DFT results

ScAl3N4 (space group Pm-3m) by GGA-PBEsol -> total (electronic + ionic) dielectric constant 33.8 [measured: Sc0.25Al0.75N (alloy, wurtzite, P63mc): static permittivity = 22 (film, along c, 300 K, capacitance-voltage)]
willemite-II Si$_3$N$_4$ (space group I-43d, #220), +1% uniaxial strain along [001] by GGA-PBE -> total (electronic + ionic) dielectric constant 9.4 [measured: unstrained Si3N4 (amorphous): static permittivity = 7.5]
calcite-type CdCO$_3$, -3.6% biaxial strain in the (10-10) plane by PBEsol+D3(BJ)-ATM -> total (electronic + ionic) dielectric constant 12.0
MgZnO2 (space group P3m1), +0.5% biaxial strain in the (0001) plane by GGA-PBEsol -> total (electronic + ionic) dielectric constant 7.7
Ga$_2$SeS (space group Pmn2$_1$, #31) by GGA-PBEsol -> total (electronic + ionic) dielectric constant 12.1
wurtzite MgTe (space group P63mc), +2% biaxial strain in the (11-20) plane, other dimensions held by GGA-PBEsol -> total (electronic + ionic) dielectric constant 8.2 [measured: unstrained MgTe (β, wurtzite, P63mc): static permittivity = 6.1]
wurtzite AlN, +2% uniaxial strain along [11-20] by GGA-PBEsol -> total (electronic + ionic) dielectric constant 8.8 [measured: unstrained AlN (wurtzite, P63mc): static permittivity = 9.14 (300 K, reflectivity)]
ferroelectric LiNbO$_3$, +1.6% uniaxial strain along [0001], other dimensions held by GGA-PBEsol -> total (electronic + ionic) dielectric constant 37.0 [measured: unstrained LiNbO3 (R3c): static permittivity = 28 (single crystal, along polar axis)]
Zn4Te3S (space group P-43m), -2.4% biaxial strain in the (001) plane by GGA-PBEsol (remark: doubtful) -> total (electronic + ionic) dielectric constant 11.2
sulvanite-type Cu$_3$TaSe$_4$ (space group P-43m, #215), +2.4% uniaxial strain along [111], other dimensions held by r2SCAN+D3(BJ) -> total (electronic + ionic) dielectric constant 6.9
zinc-blende CdS (space group F-43m, #216), -3% uniaxial strain along [001] by GGA-PBEsol (remark: doubtful) -> total (electronic + ionic) dielectric constant 9.9 [measured: unstrained CdS (P63mc): static permittivity = 9.53 (compressional-mode transducer orientation)]
K$_2$ClBr (space group P4/mmm, #123), at 4.5 GPa by GGA-PBE -> total (electronic + ionic) dielectric constant 4.3